Computed values

rhombohedral Na6Ni3Si34 in No. 166 was studied in HSE, where its magnetic moment per atom equals 0.00 μB per atom. Sc5Sb4Se in I4/m was studied in r²SCAN, where its magnetic moment per atom equals 0.00 μB per atom. orthorhombic Ag2S3 (010) in No. 43 was studied in r2SCAN+rVV10, where its ionisation energy equals 5.29 eV. Within r²SCAN, triclinic Al4F18MgNiTl2 in No. 2 is found to have a formation enthalpy of -3.42 eV atom⁻¹. CrVO4-type O4SiTi was studied in HSE, where its average volume per atom equals 10.9 Å^3/atom. Within r2SCANh, In2Po2O7 in Fd-3m is found to have an average volume per atom of 13.3 Å^3/atom. Within r2SCAN+rVV10, orthorhombic IrSeTe in No. 62 is found to have a D_calc of 9.89 g cm⁻³, a formation energy with respect to competing phases of 25 meV/atom and a cohesive energy (E_coh) of 4.63 eV atom⁻¹. tetragonal CdI4Mg (100) in No. 82 was studied in r²SCAN (remark: may be polar), where its specific surface energy equals 0.47 J/m^2. Within r²SCAN, Mg5ZrTa2N8 in Cm is found to have a D_calc of 5.36 g cm⁻³, a formation energy with respect to competing phases of 72 meV/atom and a cohesive energy (E_coh) of 5.60 eV atom⁻¹. monoclinic O3W (010) in No. 4 was studied in r²SCAN, where its specific surface energy equals 1.05 J/m^2. monoclinic Al9Co3Y2 in No. 15 was studied in r2SCAN, from the Fermi surface, where its average plasma frequency equals 2.86 eV. tetragonal HPt2Zn in No. 119 was studied in r²SCAN, where its average volume per atom equals 11.9 Å^3/atom. orthorhombic Ga3GeMgN5 in No. 20 was studied in HSE, where its calculated E_g (direct) equals 3.29 eV and its bandgap calculated with spin–orbit coupling (SOC) equals 3.29 eV. Within r²SCAN, tetragonal CuTiV2 (110) in No. 129 is found to have a specific surface energy of 2.13 J/m^2. cubic spinel GeO4Zn2 in No. 227 was studied in r²SCAN, where its B_0 equals 195 GPa. Experiment gives GeO4Zn2 (R-3) a bulk modulus of 117.8 GPa (powder, 295 K, synchrotron X-ray diffraction in a diamond anvil cell). Within r²SCAN, cubic As4Mn4Ni3 (100) in No. 215 is found to have a specific surface energy of 1.17 J/m^2. The (10-12) surface of WReSi2 in P-6m2 was studied in r²SCAN, where its specific surface energy equals 2.58 J/m^2. Sr3NiO4 in Pmmm was studied in r2SCAN+rVV10, where its calculated E_g (direct) equals 0.76 eV. Within r²SCAN, tetragonal CaHgO6Ti2 in No. 94 is found to have a D_calc of 6.34 g cm⁻³, a formation energy with respect to competing phases of 31 meV/atom and a cohesive energy (E_coh) of 5.67 eV atom⁻¹. Within r2SCAN+rVV10, orthorhombic InS3Sb in No. 62 is found to have an average volume per atom of 23.7 Å^3/atom. Within GGA-PBEsol, BaAl2Si2 in I4/mmm is found to have a formation enthalpy of -0.34 eV atom⁻¹. Within r2SCAN+rVV10, trigonal Mo2O8Zr in No. 164 is found to have a calculated electronic band gap of 3.61 eV. hexagonal IrLi2 in No. 191 was studied in r²SCAN, where its shear modulus equals 40 GPa and its E equals 104 GPa. monoclinic CaNb2O12SrTa2 in No. 4 was studied in r2SCANh, of the electrons alone, at long wavelengths, where its birefringence Δn equals 0.207 and its refraction index equals 2.118.